First-principles data

Formula	Symmetry	Case	measured	Theory	Remark	Result
monoclinic FeOCl	P2/c, #13	-	-	LDA+U	-	total magnetic moment per atom 0.0 Bohr magnetons per atom
wurtzite InAs	P6₃mc, #186	-	InAs (P63mc): highest zone-centre phonon = 217.2 cm⁻¹ (nanostructure, 78 K, Raman scattering)	GGA-PBEsol	without LO-TO splitting	highest phonon wavenumber at q = 0 (without LO–TO splitting) 211 cm^-1
tetragonal LaRh₂As₂	P4/nmm, #129	+1.5% biaxial strain in the (001) plane	unstrained LaRh2As2 (tetragonal CaBe2Ge2-type, P4/nmm): band gap = 0 eV (metallic, no gap)	GGA-PBE	-	calculated energy gap 0.0 eV
hexagonal TiMoN₂	P6̄m2, #187	-	-	GGA-PBEsol	-	density of states within about 0.2 eV of the Fermi energy 0.507 states/eV per atom
monoclinic HfGe₂TiO₈	C2/m, #12	-1% biaxial strain in the (010) plane	-	AM05	-	calculated energy gap 1.4 eV
monoclinic Al₈Se₅S₃	Cm, #8	-	-	DFT-LDA	doubtful	electron effective mass 0.48 mₑ
hexagonal ScFe₆Ge₆	P6/mmm, #191	-	a = 5.051, c = 8.04 Å (diffraction)	GGA-PBE	-	a 5.064 angstrom; cell parameter along the c axis 8.103 angstrom; density 7.528 g/cc; average nearest-neighbor distance 2.524 angstrom; shortest Fe–neighbor distance in the first coordination shell 2.489 angstrom; longest Fe–neighbour distance in the first coordination sphere 2.643 angstrom
trigonal Cd₂SSe	P3m1, #156	-	-	HSE06 hybrid DFT	-	calculated energy gap 1.8 eV
monoclinic WMoSe₂Te₂	Cm, #8	-	-	HSE06@PBE	-	calculated energy gap 1.2 eV
rhombohedral InAlMgO₄	R3m, #160	-	-	SevenNet-0 (machine-learned potential)	-	E_f -2.4 eV/atom
L10 PtCo	P4/mmm, #123	-	volume = 13.34 Å³/atom (diffraction)	MACE-MPA-0 (machine-learned potential)	not the ground state	mean atomic volume 14 Å³ per atom
orthorhombic CuGaSeTe	I2₁2₁2₁, #24	-	-	SevenNet-l3i5+D3(BJ) (machine-learned potential)	-	E_f -0.3 eV/atom
MoO2	P42/mnm	on the lattice of VO2	-	TPSS	-	density of states within about 0.2 eV of the Fermi energy 0.414 states/eV per atom
monoclinic In₅AlP₆	Cm, #8	-3% uniaxial strain along [001]	-	GGA-PBEsol	-	electron effective mass 0.08 mₑ
La2YScO6	P3m1	-	-	GGA-PBE	-	mh* (harmonic average over directions) 2.872 mₑ
La2Au4GaSb	R-3m	-2.4% biaxial strain in the (10-10) plane	-	PW91	doubtful	density of states within about 0.2 eV of the Fermi energy 0.419 states/eV per atom
tetragonal LaCu₂Si₂	I4/mmm, #139	+3% uniaxial strain along [110]	-	r2SCAN meta-GGA	-	mean transverse strain ε_trans -0.829 %
tetragonal Y₃Si₆N₁₁	P4bm, #100	+2% uniaxial strain along [001], other dimensions held	-	GGA-PBE	-	average nearest-neighbor distance 1.828 angstrom; shortest N–neighbor distance in the first coordination shell 1.691 angstrom; longest N–neighbour distance in the first coordination sphere 1.784 angstrom
hexagonal ZnSe	P6₄22, #181	-	-	Stillinger-Weber (force field)	-	lowest optical phonon frequency at Γ (imaginary shown as negative) 77.50 cm^-1
Sn₃S₂Se₄	-	2D sheet	-	GGA-PBEsol	doubtful	CBM depth below vacuum 5.4 eV
AuNi3In2	P-6m2	-	-	MACE-MPA-0 (machine-learned potential)	-	E_f 0.1 eV/atom
face-centered cubic Nb	-	-	Nb (Im-3m): volume = 18.56 Å³/atom (diffraction)	GGA-PBEsol	-	mean atomic volume 18 Å³ per atom
tetragonal Pb₂HfTiO₆	P4mm, #99	-	-	HSE06 hybrid DFT	-	calculated energy gap 3.8 eV
monoclinic CoFe	C2/m, #12	-	CoFe (Pm-3m): volume = 11.66 Å³/atom (diffraction)	GGA-PBE	-	mean atomic volume 11 Å³ per atom